First-principles data

According to BEEF-vdW, pyrite-type MnTe2 [Pa-3] has a cell volume per atom of 28.4 Å³/atom. Measurements on MnTe2 (Pa-3) find a volume of 27.89 Å³/atom (diffraction). According to r2SCAN+D3, chromic fluoride [R-3c, No. 167] (remark: D3 may have made this false) has a spin moment at the Cr site of 2.38 Bohr magnetons. When it is measured, the ordered moment is 3 μB (rhombohedral VF3 type, for Cr, neutron diffraction). According to vdW-DF2, KV2O4(IO3)3 [Ima2] has a theoretical energy gap of 1.60 eV. At the BEEF-vdW, with its ensemble's spread level, scheelite-type calcium molybdenum oxide shows a formation energy of -2.60 eV per atom. When it is measured, the formation enthalpy is -1541.4 kJ/mol (single crystal, 298 K). At the r2SCAN+rVV10, corrected for spin-orbit coupling level, skutterudite Ru4CeSb12 shows a formation energy of -0.40 eV per atom. According to BEEF-vdW, Ru2Gd [P63/mmc, No. 194] has a formation energy of -0.26 eV per atom. Experiment gives it a formation enthalpy of -65.1 kJ/mol (powder, direct synthesis calorimetry). At the r2SCAN+rVV10 level, RbH2PO4 [I-42d] shows an a-axis length of 7.500 angstrom and a lattice parameter c of 7.198 angstrom. In experiments on RbH2PO4 (I-42d), a = 7.58, c = 7.28 Å (H2_2 (KH2PO4 type)). According to r2SCANh, Ag2GeS3 [Cmc21, No. 36] has a theoretical energy gap of 1.65 eV. When it is measured, the band gap is 1.98 eV (optical absorption edge). At the PBE level, ZrCuRbSe3 [Cmcm, No. 63] shows a cell volume per atom of 26.1 Å³/atom. At the BLYP level, Dy2O3 [Ia-3] (remark: 4f levels left out) shows a theoretical min. direct gap of 3.96 eV. Experiment gives it a band gap of 5.0 eV. At the B3LYP level, boron nitride [F-43m, No. 216] shows an elastic stiffness constant C33 of 826 GPa, an elastic stiffness constant C44 of 462 GPa and an elastic stiffness constant C66 of 462 GPa. Experimentally, it has a C44 of 480 GPa. At the vdW-DF3-opt2 level, BaFeSi4O10 [P4/ncc] shows an a-axis length of 7.544 angstrom and a lattice parameter c of 16.193 angstrom. In experiments on BaFeSi4O10 (P4/ncc), a = 7.495, c = 16.05 Å (gillespite, X-ray diffraction).